## L12 MgPt3
DFT (LDA) results
DOS within ~0.2 eV of EF: 0.904 states/eV per atom
mean carrier speed at the Fermi energy: 4.361 10⁵ m/s

## 1T-TiS2 [P-3m1], F substituting for S, 1 in 18
DFT (r2SCAN) results
theoretical max. energy gap near EF: 0.377 eV
theoretical E_LUMO − E_HOMO: 0.000 eV
measured: TiS2 (P-3m1): band gap = 0.3 eV (give or take 0.1, an indirect gap, at an unstated temperature, by angle-resolved photoemission, on a nearly stoichiometric sample)

## TiWPt2Al4 [Pmm2], neutral vacancy on the aluminum sublattice (V_Al) (site 2 of 4), 32-atom cell
rev-vdW-DF2 results
DOS within ~0.4 eV of EF: 0.609 states/eV per atom

## CuGaBr4 [I-4], neutral vacancy on the gallium sublattice (V_Ga), 30-atom cell
DD-r2SCANH results
theoretical max. energy gap near EF: 2.404 eV
theoretical E_LUMO − E_HOMO: 1.103 eV
total magnetization of the cell: 3 Bohr magnetons
largest atomic spin magnetic moment: 0.400 Bohr magnetons

## Nb5Al3 [I4/mcm], (101) surface, 11.3 Å film
DFT (r2SCAN) results
mean nearest-neighbor separation: 2.670 Å
film thickness measured between the outermost atomic centers: 9.760 Å
shortest interatomic distance: 2.486 Å

## ZrTeS4 [C2/m], freestanding sheet, 2 layers
rVV10 results
remark: doubtful
effective mass of electrons: 0.22 m₀

## VWTaC3 [P3m1], tin replacing vanadium (Sn_V), 1 in 4
PBEsol+DMFT results
max. long-lived d moment (PM state): 0.399 Bohr magnetons
largest unscreened (instantaneous) d-shell local moment: 1.814 Bohr magnetons

## Zr2TaGe6 [C222]
WC results
remark: doubtful: it includes the strain energy of another functional's geometry
formation energy: -0.50 eV/atom